First-principles data

orthorhombic Pd2Al [Pnma, no. 62] by vdW-DF-cx -> cell length a 5.402 Å, b 4.060 Å, unit cell dimension c 7.793 Å
monoclinic Tl2TeI6 [P21/c, no. 14] by DFT-r2SCAN -> cell length a 7.859 Å, b 8.567 Å, unit cell dimension c 13.714 Å, lattice parameter β 124.25 deg [observed: a = 7.765, b = 8.174, c = 13.756 Å (X-ray powder diffraction, on the paper's own axes)]
matlockite-type SrClF [P4/nmm] by DFT-r2SCAN -> cell length a 4.122 Å, unit cell dimension c 6.982 Å [observed: a = 4.126 Å (PbFCl type)]
monoclinic NbS2Cl2 [C2/m, no. 12] by PBE0 (remark: it relaxed far from the starting structure) -> cell length a 6.320 Å, b 11.074 Å, unit cell dimension c 8.098 Å, lattice parameter β 112.44 deg [observed: a = 6.278, b = 11.091, c = 6.693 Å (crystal structure determination, on the paper's own axes)]
hcp Re [P63/mmc, no. 194] by revPBE+D3 -> cell length a 2.749 Å, unit cell dimension c 4.443 Å [observed: a = 2.76, c = 4.45 Å]
hexagonal ReB2 [P63/mmc] by DFT-r2SCAN -> cell length a 2.903 Å, unit cell dimension c 7.461 Å [observed: a = 2.9, c = 7.478 Å (hexagonal, powder)]
γ'-MoC [P63/mmc, no. 194] by DFT-PBEsol -> cell length a 2.979 Å, unit cell dimension c 10.664 Å [observed: a = 2.932, c = 10.97 Å (γ′, hexagonal, x-ray diffraction)]
monoclinic K3Ta2AsSe11 [Cc, no. 9] by r2SCAN0 -> cell length a 15.010 Å, b 13.192 Å, unit cell dimension c 10.060 Å, lattice parameter β 100.08 deg
Cs2TeI6 [Fm-3m] by HSEsol -> cell length a 11.636 Å [observed: a = 11.691 Å (single crystal, 293 K, single-crystal X-ray diffraction)]
Cu3Mg(OH)6Cl2 [P-3m1] by RPBE -> cell length a 6.436 Å, unit cell dimension c 5.994 Å [observed: a = 6.273, c = 5.747 Å (293 K, diffraction)]
C14 HfAl2 [P63/mmc] by vdW-DF2 -> cell length a 5.293 Å, unit cell dimension c 8.790 Å [observed: a = 5.241, c = 8.674 Å (powder X-ray diffraction)]
CaCu5-type LaNi5 [P6/mmm] by optB88-vdW -> cell length a 4.995 Å, unit cell dimension c 3.973 Å [observed: a = 5.013, c = 3.983 Å]
hcp Zn [P63/mmc] by optB88-vdW -> cell length a 2.608 Å, unit cell dimension c 5.293 Å [observed: a = 2.66, c = 4.96 Å (hcp)]
SrBi2Nb2O9 [Cmc21] by revPBE -> cell length a 25.594 Å, b 5.690 Å, unit cell dimension c 5.764 Å [observed: a = 25, b = 5.506, c = 5.506 Å (diffraction, on the paper's own axes)]
monoclinic CsLaP4O12 [P21, no. 4] by BEEF-vdW -> cell length a 7.335 Å, b 9.441 Å, unit cell dimension c 8.971 Å, lattice parameter β 99.68 deg
CrB [Cmcm] by DFT-PBEsol -> cell length a 2.895 Å, b 7.775 Å [observed: a = 2.96, b = 7.81, c = 2.94 Å (diffraction, on the paper's own axes)]
zinc-blende ZnS by r2SCAN-L -> cell length a 5.399 Å [observed: a = 5.41 Å (cubic, 300 K)]
tetragonal LiOH [P4/nmm, no. 129] by r2SCAN+D4 -> cell length a 3.501 Å, unit cell dimension c 4.206 Å [observed: a = 3.55, c = 4.35 Å (tetragonal)]
chalcopyrite ZnSiP2 [I-42d] by r2SCAN+rVV10 -> cell length a 5.363 Å, unit cell dimension c 10.441 Å [observed: a = 5.4, c = 10.44 Å]
antifluorite K2O [Fm-3m, no. 225] by DFT-r2SCAN -> cell length a 6.360 Å [observed: a = 6.436 Å (anti-fluorite, 298 K)]
FeB-type HfSi [Pnma] by DFT-PBEsol -> cell length a 6.825 Å, b 3.758 Å, unit cell dimension c 5.202 Å [observed: a = 6.889, b = 3.772, c = 5.223 Å (diffraction, on the paper's own axes)]
monoclinic Mo2S3 [P21/m, no. 11] by RPBE -> cell length a 6.245 Å, b 3.225 Å, unit cell dimension c 8.777 Å, lattice parameter β 103.19 deg
hexagonal V2CAs [P63/mmc, no. 194] by rVV10 -> cell length a 3.137 Å, unit cell dimension c 11.447 Å [observed: a = 3.11, c = 11.3 Å (MAX phase)]
tetragonal Sr3Cu2Sc2O5S2 [I4/mmm, no. 139] by revPBE -> cell length a 4.118 Å, unit cell dimension c 26.525 Å [observed: a = 4.07, c = 26.02 Å (powder X-ray diffraction)]